First-principles data

Formula; Symmetry; System; Functional; Remark; Volume per atom [A^3/atom]; observed
cubic spinel cobalt ferrite; -; at 6 GPa; DFT (PBEsol); doubtful; 9.0; -
NbRu3; I4/mmm; -; r2SCAN meta-GGA; -; 14.6; -
PdNiSi2; P4mm; -; SevenNet-l3i5 (machine-learned potential); doubtful: it relaxed to a cell whose proportions differ from the given one's by over 8%; 12.9; -
Pb2SiGe2; Cm; -2% uniaxial strain along [100]; r2SCAN meta-GGA; -; 28.5; -
LuAlH₆; #166; at 4 GPa; HSE06 hybrid DFT; -; 7.7; -
SiSe2; Ibam; at 2 GPa; PET-OMat-S+D3(BJ) (machine-learned potential); -; 24.2; SiSe2 (Ibam) at ambient pressure: volume 28.25 Å³/atom (diffraction)
Hf4BC3; Pm-3m; +1.6% uniaxial strain along [111]; PET-MAD-S 1.6 (machine-learned potential); -; 13.0; -
Pd5AuCu8; Amm2; at 5 GPa; DFT (PBEsol); -; 12.6; -
LaTiCu₂Ni₂; #164; -; DFT (PBEsol); -; 16.1; -
brookite TiO2; Pbca; -; r2SCAN meta-GGA; -; 10.8; volume 10.72 Å³/atom (diffraction)
Au₇Ag₂In₂; #12; -; DFT (PBEsol); -; 18.7; -
VPt; #129; -; DFT (PBEsol); -; 14.1; VPt (P4/mmm): volume 14.08 Å³/atom (diffraction)
monoclinic Cu₂SiS₃; -; -; r2SCAN meta-GGA; -; 17.4; -
ZrIr₂Si; #63; biaxial ε_∥ = -2.25%, (010) plane; PET-OMat-S (machine-learned potential); -; 15.4; -
HgSnN2; I-42d; -; MS-B86bl; -; 16.5; -
ordered Ti₀.₂₅Zr₀.₇₅Rh; #47; -; DFT (PBEsol); -; 16.6; -
ScHf2Fe9; R-3m; +4.5% biaxial strain in the (0001) plane; DFT (PBEsol); -; 13.6; -
ordered MgGeP₁.₅As₀.₅; #6; uniaxial strain ∥ [001]: -3%; DFT (PBEsol); -; 22.5; -
MgY₂Zn₂Cd₂; #2; P-1 site ordering, fraction of unlike pairs = 29%; DFT (PBEsol); -; 21.4; -
ordered Ta₀.₂₅Nb₀.₇₅S₂; #44; at 3 GPa; rev-vdW-DF2; -; 17.9; -
MgSc₂HfO₆; #146; -; HSE06 hybrid DFT; -; 11.6; -
Co₅Fe₃; #47; -; DFT (PBEsol); -; 10.8; -
helium; #229; -; rVV10; doubtful: two programs disagree under rVV10; 15.1; -
body-centered tetragonal boron nitride; -; -; HSE06 hybrid DFT; -; 6.1; BN (F-43m): volume 5.91 Å³/atom (diffraction)